Computed values

Crystal	Space group	System	Theory	Remark	Result	lab value
LiCaAlF6	P-31c	-	PBEsol	-	electron effective mass m* 0.58 m0	-
PbTaCSn	Pmm2	-	PW91	-	N(E) within ~0.2 eV of EF 0.343 states/eV per atom; ⟨vF⟩ 4.865 10⁵ m/s	-
α-Si3N4	P31c	-3% biaxial strain parallel to (0001)	GFN1-xTB (tight binding)	-	hole effective mass (harmonic mean over directions) 3.447 m0; elastic strain energy 22.75 meV per atom; half-trace of the in-plane stress tensor (compression negative) -10.74 GPa	-
MgPbSe2	R3m	-	r2SCAN0	-	computed smallest valence-to-conduction band gap at the same k-point 3.047 eV	-
TaNbVN3	P-6m2	P-6m2 ordered phase, 14% dissimilar pairs	RPBE	doubtful: it includes the strain energy of another functional's geometry	enthalpy of formation -1.14 eV atom⁻¹	-
Cs2HgSe	P4/mmm	P4/mmm ordered phase, 67% dissimilar pairs	PBEsol	-	volume per atom 37.5 Å^3/atom	-
Mg3CdZn4S8	Pm	-	PBE	-	electron effective mass m* 0.20 m0	-
PtCoOSe	R3m	uniaxially strained by +1.5% along [1-100]	r2SCAN	doubtful	N(E) within ~0.2 eV of EF 0.293 states/eV per atom	-
LiNbO3	C2/m	-	PBEsol	doubtful: it includes the strain energy of another functional's geometry	ΔE (vs. R-3c phase) 30.85 meV per atom	-
YLuO3	P3m1	+2.4% biaxial strain in the (0001) plane	revTPSS	-	computed smallest valence-to-conduction band gap at the same k-point 4.279 eV	-
t-Se	-	-	PET-MAD-S 1.6 (machine-learned potential)	-	Voigt–Reuss–Hill shear modulus 4.65 GPa; VRH Young's modulus 11.61 GPa; C11 6.41 GPa; C12 2.09 GPa; C13 6.34 GPa; C33 59.43 GPa	shear modulus 9 GPa, Young's modulus 23.4 GPa (hexagonal, isotropic average from single-crystal elastic constants, ultrasonics), C11 18.7 GPa (hexagonal, single crystal, 300 K), C12 7.1 GPa (hexagonal, single crystal, 300 K), C13 20.2 GPa (at room temperature, on a single crystal), C33 74.1 GPa
BaSrRuO4	I4mm	-4.5% biaxial strain parallel to (001)	PBEsol	-	a 3.710 angstrom; c-axis length 13.46 angstrom; mass per unit volume 6.988 g/cm^3; mean nearest-neighbor separation 2.148 angstrom; minimum first-shell distance around Sr 2.628 angstrom; maximum first-shell bond length around strontium 2.649 angstrom	-
Ag3AsSe3	R3c	-	PBEsol	-	electron effective mass m* 0.38 m0	-
MgZnNF	P-6m2	-	PBEsol	without LO-TO splitting	ω_max(Γ) 431 1/cm	-
Al2InGa3As6	P31m	+1.6% biaxial strain in (0001), no Poisson relaxation	MACE-MPA-0 (machine-learned potential)	-	elastic strain energy 5.874 meV per atom; half-trace of the in-plane stress tensor (compression negative) 2.292 GPa	-
Al3AsSb2	P3m1	-	PBE	-	hole effective mass (harmonic mean over directions) 0.172 m0; Voigt–Reuss–Hill shear modulus 32.14 GPa; VRH Young's modulus 80.56 GPa; C11 101.7 GPa; C12 32.48 GPa	-
HfSSe	-	freestanding sheet	PBE	-	CBM depth below vacuum 4.94 eV	-
Mg4VN4	P-43m	-2.4% biaxial strain parallel to (110)	LAK	-	N(E) within ~0.2 eV of EF 0.250 states/eV per atom; near-EF spin polarization 100 %; largest single-site spin moment (m_max) 1.067 Bohr magnetons	-
orthorhombic perovskite KNbO3	-	+4.5% [001]/[010] shear strain	PBE+D2	-	computed band gap 1.90 eV	-
CoPtF4	Cmmm	in the unit cell of CoNiF4	PBEsol+U	doubtful: the run may have ended in a false, metastable or unconverged electronic or spin state	magnetic moment 0.17 μB/atom	-
AgNO2	Imm2	uniaxially strained by -1.2% along [100]	r2SCAN+D3(BJ)	-	a 3.164 angstrom; b-axis length 6.395 angstrom; c-axis length 5.119 angstrom; mass per unit volume 4.934 g/cm^3; mean nearest-neighbor separation 1.502 angstrom; average transverse strain 0.280 %	AgNO2 (Imm2): a = 3.528, b = 6.172, c = 5.181 Å (diffraction, on the paper's own axes); unstrained AgNO2 (orthorhombic, Imm2): density 4.453 g/cm³ (299 K)
WS3	P4/nmm	-	PBE	-	C11 84.10 GPa; C12 45.43 GPa; C13 1.37 GPa; C33 3.16 GPa; C44 -0.40 GPa	-
AuCu4In3	P-6m2	in the unit cell of AuPd4In3	LDA	-	N(E) within ~0.2 eV of EF 0.348 states/eV per atom	-
InS	-	freestanding sheet, +0.5% in-plane biaxial strain	HSE06@PBE	-	CBM depth below vacuum 3.47 eV	-
Hf2VSnSe8	P-3m1	+4.5% [11-20]/[1-100] shear strain	PBE+D3(BJ)	-	computed band gap 0.00 eV	-
monoclinic HfO2	P21/c	-1.5% biaxial strain parallel to (001)	HSE06@PBE	-	computed band gap 5.91 eV	unstrained HfO2 (P21/c): band gap 5.9 eV
Nb3MoS8	Cm	-2.4% biaxial strain parallel to (100)	PBE+D3(BJ)	-	computed band gap 0.00 eV	-
Y3Sc2AlN6	P3m1	-	PBE	-	volume per atom 12.6 Å^3/atom	-
anatase TiO2	-	uniaxially strained by -1% along [001]	GW (G0W0 from PBE)	-	computed smallest valence-to-conduction band gap at the same k-point 3.989 eV	unstrained TiO2 (anatase, I41/amd): smallest direct gap 3.5 eV
WSi3C4	P3m1	-	GFN1-xTB (tight binding)	-	volume per atom 11.9 Å^3/atom	-
Cs3BiSbI9	P3m1	-	PBE	-	volume per atom 50.3 Å^3/atom	-
Ge2Ga2S5	P-3m1	-	LDA	-	frequency of the lowest Γ-point optical mode (negative values denote imaginary frequencies) -80.65 1/cm	-